DFT results

- Cs2TiCl6 in Fm-3m: DFT (PBE) average volume per atom 33.4 Å3/atom [observed: volume = 29.64 Å³/atom (diffraction)]
- rock-salt ScN in Fm-3m: DFT (PBE) average volume per atom 11.5 Å3/atom [observed: volume = 10.94 Å³/atom (diffraction)]
- Rb2PtGe2 in P-3m1, No. 164: DFT (PBEsol) average volume per atom 41.0 Å3/atom
- InAl2As2Sb in I-4m2, No. 119: RPBE average volume per atom 28.3 Å3/atom
- ordered Zr0.5Hf0.5C in P4/mmm, No. 123: DFT (PBEsol) average volume per atom 12.5 Å3/atom
- RuMo3N4 in P-6m2: r2SCAN meta-GGA average volume per atom 10.1 Å3/atom
- beta-Sn in I41/amd, +1.6% biaxial strain in the (001) plane: GFN1-xTB (tight binding) average volume per atom 22.9 Å3/atom [observed: unstrained Sn (I41/amd): volume = 27.05 Å³/atom (diffraction)]
- Be3ZnTe4 in P-43m, No. 215: DFT (PBEsol) average volume per atom 23.5 Å3/atom
- H2CdO2 in P-3m1, -2.4% biaxial strain in the (0001) plane: PBE+D3(BJ) average volume per atom 9.8 Å3/atom [observed: unstrained H2CdO2 (Cm): volume = 9.85 Å³/atom (diffraction)]
- C15 ZrW2: DFT (PBE) average volume per atom 18.7 Å3/atom [observed: volume = 18.40 Å³/atom (diffraction)]
- D022 tantalum trialuminide, at 6 GPa: PET-MAD-S 1.6 (machine-learned potential) average volume per atom 15.0 Å3/atom [observed: TaAl3 (I4/mmm) at ambient pressure: volume = 15.75 Å³/atom (293 K, diffraction)]
- copper: DFT (PBE) average volume per atom 11.9 Å3/atom [observed: volume = 11.81 Å³/atom (diffraction)]
- cubic aluminum phosphide, +0.5% biaxial strain in the (001) plane: PBE+D3 average volume per atom 20.6 Å3/atom
- AlB2-type niobium diboride, +2% uniaxial strain along [11-20]: PET-MAD-S 1.6 (machine-learned potential) average volume per atom 9.4 Å3/atom
- SnN3 in R-3m, No. 166: DFT (PBEsol) average volume per atom 10.9 Å3/atom
- ditantalum silicide in I4/mcm, No. 140, +2% biaxial strain in the (110) plane: DFT (PBEsol) average volume per atom 16.2 Å3/atom
- wurtzite cadmium selenide, at 2 GPa: rSCAN average volume per atom 27.7 Å3/atom [observed: CdSe (P63mc) at ambient pressure: volume = 28.05 Å³/atom (diffraction)]
- tetragonal platinum(II) sulfide, -0.5% uniaxial strain along [001]: DFT (PBE) average volume per atom 19.1 Å3/atom [observed: unstrained PtS (P42/mmc): volume = 18.36 Å³/atom (diffraction)]
- LaYRu4Si4 in Cmmm: DFT-LDA average volume per atom 16.5 Å3/atom
- cubic lithium antimonide: r2SCAN meta-GGA average volume per atom 17.4 Å3/atom [observed: volume = 17.75 Å³/atom (diffraction)]
- face-centered cubic potassium: DFT (PBE) average volume per atom 63.3 Å3/atom [observed: K (Im-3m): volume = 71.77 Å³/atom (66 K, diffraction)]
- Zr3NbN4 in P4/mmm, No. 123: PET-OMat-S (machine-learned potential) average volume per atom 11.9 Å3/atom
- aluminum antimonide, at 4 GPa: DFT (PBE) average volume per atom 28.1 Å3/atom [observed: AlSb (F-43m) at ambient pressure: volume = 28.86 Å³/atom (diffraction)]
- lithium fluoride, -2% biaxial strain in the (111) plane: WC average volume per atom 8.1 Å3/atom [observed: unstrained LiF (Fm-3m): volume = 8.17 Å³/atom (diffraction)]
- LiTlO2 in I4_1/amd, No. 141: DFT (PBEsol) average volume per atom 11.9 Å3/atom
- indium nitride, -3% biaxial strain in the (0001) plane: DFT (PBEsol) average volume per atom 14.8 Å3/atom [observed: unstrained InN (P63mc): volume = 15.39 Å³/atom (diffraction)]
- NaBiSe2 in R-3m, No. 166: DFT (PBEsol) average volume per atom 26.4 Å3/atom
- ordered Si0.5Ge0.5 in Pmma, No. 51, -0.5% biaxial strain in the (001) plane: DFT (PBEsol) average volume per atom 21.1 Å3/atom
- Ti2NbCN2 in P3m1, No. 156: PET-OMat-S (machine-learned potential) average volume per atom 10.3 Å3/atom
- TaVN2 in Pmm2, No. 25: DFT (PBEsol) average volume per atom 9.6 Å3/atom
- AlB2-type lutetium diboride: DFT (PBE) average volume per atom 11.2 Å3/atom [observed: volume = 11.26 Å³/atom (diffraction)]
- AlBN2 in Cm, No. 8, -0.5% biaxial strain in the (001) plane: rev-vdW-DF2 average volume per atom 9.0 Å3/atom